First-principles data

1. Cu$_2$HgCl$_3$I (P1): GFN1-xTB (tight binding) computed E$_{gap}$ 2.0 eV
2. tungsten(VI) oxide (WO$_3$) (P2$_1$/c), strained +2.4% in shear between [001] and [010]: HSE06 (remark: doubtful) strain energy E$_s$ 1.592 meV/atom, shear stress τ 1.446 GPa
3. Hf$_2$SnSe$_6$ (P$\bar{3}$m1), (0001) biaxial strain, ε = +1%: PET-MAD-S 1.6+D3(BJ) (machine-learned potential) strain energy E$_s$ 2.096 meV/atom, average in-plane stress (tensile positive) 1.281 GPa
4. AlB$_3$N$_4$ (P$\bar{4}$m2), pressure: 12 GPa: LDA computed E$_{gap}$ 3.3 eV
5. AlPd$_2$ (I4/mmm): PBEsol mean atomic volume 14 A^3/atom
6. CsIBr$_6$ (R$\bar{3}$m): LDA (VWN) (remark: doubtful) m$_e$* 0.43 m₀
7. K$_2$BaSnI$_6$ (R3): HSE06 lattice parameter a 8.722 angstrom, c-axis lattice parameter 22.61 angstrom, ρ$_{calc}$ 3.665 g/cm3, average nearest-neighbor distance 3.291 angstrom, d$_{min}$(Ba–first shell) 3.430 angstrom, longest Ba–neighbour distance in the first coordination sphere 3.471 angstrom
8. α-nitrogen (Pa$\bar{3}$), pressure: 1 GPa: MACE-MPA-0+D3(BJ) (machine-learned potential) mean atomic volume 20 A^3/atom
9. Mo$_3$PtS$_7$Te (P3m1): rVV10 formation energy per atom -0.6 eV atom⁻¹
10. Zr2GeC (R3m): r²SCAN (remark: without LO-TO splitting) highest Γ-point phonon frequency 557 cm⁻¹
11. Sc$_6$Al$_2$CO (Fm$\bar{3}$m): SevenNet-0 (machine-learned potential) Voigt–Reuss–Hill shear modulus 41.03 GPa, VRH-averaged elastic modulus E 107.5 GPa, c$_{11}$ 181.5 GPa, c$_{12}$ 50.15 GPa, c$_{44}$ 29.66 GPa, Voigt-Reuss-Hill Poisson ratio ν$_{VRH}$ 0.309
12. A15 vanadium-gallium, (001) biaxial strain, ε = -1.5%: HSE06 computed E$_{gap}$ 0.0 eV; vs experiment: unstrained V3Ga (Pm-3n): band gap 0 eV (a metal, no gap)